Computed values

compound	symmetry	system	method	remark	computed band gap [eV]	experiment
WMoGe2Si2	C2/m	(100) facet, thickness t = 8.0 Å	PBEsol	-	0.00	-
HfZrO4	P21/m	(010) facet, thickness t = 3.6 Å	PBEsol	-	3.69	-
HfTiSi4	C2/m	(001) surface, 19.2 Å film	LDA	-	0.00	-
Al	-	(311) facet, thickness t = 6.1 Å	r²SCAN+D3(BJ)	-	0.00	bulk Al (Fm-3m): band gap 0 eV (a metal, no gap)
ZrO2	P42/nmc	-	HSE06	-	5.72	band gap 5.8 eV (tetragonal)
BAl2As2Sb	Imm2	-	LDA	-	0.82	-
Sr2Ca4SnGeO2	Cmmm	-	HSEsol	doubtful: the step to a band edge, which was taken from another method's bands, may not hold here	0.00	-
CdHgZn3S5	R3m	(11-20) facet, thickness t = 3.9 Å	HSE06	-	3.18	-
GaAlO3	R-3	(0001) facet, thickness t = 17.7 Å	HSE06@PBE	-	5.60	GaAlO3 (alloy, R-3c): band gap 6.45 eV (film, XPS energy-loss onset)
AgBiAsI	R3m	(11-20) facet, thickness t = 10.4 Å	HSE06+D3(BJ)	doubtful: the cells may differ in a second way, such as a distortion that only some of them made, so their differences needn't come from the stated change	1.29	-
1H-CaAlSi	-	(11-20) facet, thickness t = 4.2 Å	PBE	-	0.00	bulk CaAlSi (P-6m2): band gap 0 eV (a metal, no gap)
α-MoO3	-	ultrathin sheet, layer count 2	HSE06@PBE	-	3.26	bulk MoO3 (Pnma): band gap 2.8 eV (powder, diffuse reflectance)
LiYNCl	R3m	-	HSE06@PBE	-	4.78	-
marcasite-type RuSb2	Pnnm	(100) facet, thickness t = 9.0 Å	PBE	-	0.00	bulk RuSb2 (Pnnm): band gap 0.3 eV (powder, 300 K, thermal activation of conductivity)
wurtzite CdSe	P63mc	(10-10) surface, 3.8 Å film	PBE	-	1.70	bulk CdSe (hexagonal, P63mc): band gap 1.74 eV
In5P4As	Imm2	-	PBE	-	0.19	-
Na	Pm-3n	-	PW91	-	0.00	Na (bcc, Im-3m): band gap 0 eV (a metal, no gap)
LuGaO3	C2/m	(001) surface, 17.9 Å film	HSE06	-	3.27	-
Zn2SeS	P-4m2	-	PBEsol	-	1.55	-
RhCo	P63/mmc	(10-10) surface, 9.0 Å film	PBEsol	-	0.00	-
Li2Zn2PAs	R3m	-	r2SCAN	-	1.43	-
Nb2W3	C2/m	-	AM05	-	0.00	-
RbKCl2	P4/mmm	(110) facet, thickness t = 19.7 Å	HSE06@PBE	-	6.02	-
YScIn2N4	P2/m	-	GW (G₀W₀@PBE)	-	2.82	-
GaAlBAs3	P3m1	(11-20) facet, thickness t = 7.7 Å	r2SCAN	-	1.07	-
B3NP2	Imm2	(100) facet, thickness t = 9.0 Å	PBEsol	-	1.00	-
W2S3Se	Pmn21	-	r²SCAN+rVV10	-	0.95	-
Sr2ZrTiO6	P4/mmm	-	PBEsol	-	2.34	-
SnSSe	C2/m	ultrathin sheet, layer count 1	HSE06@PBE	-	1.50	SnSSe (alloy, P-3m1): band gap 1.59 eV (nanostructure, diffuse reflectance)
PbS	-	(110) film, about 8 Å thick, with Ge for the outermost Pb	rev-vdW-DF2	-	0.79	-
Al2PSb	Pmm2	-	PBEsol	doubtful: the gap is so narrow that the bands may be crossed or inverted	0.10	-
Cs2FI	P4/mbm	-	GW (G₀W₀@PBE)	-	5.39	-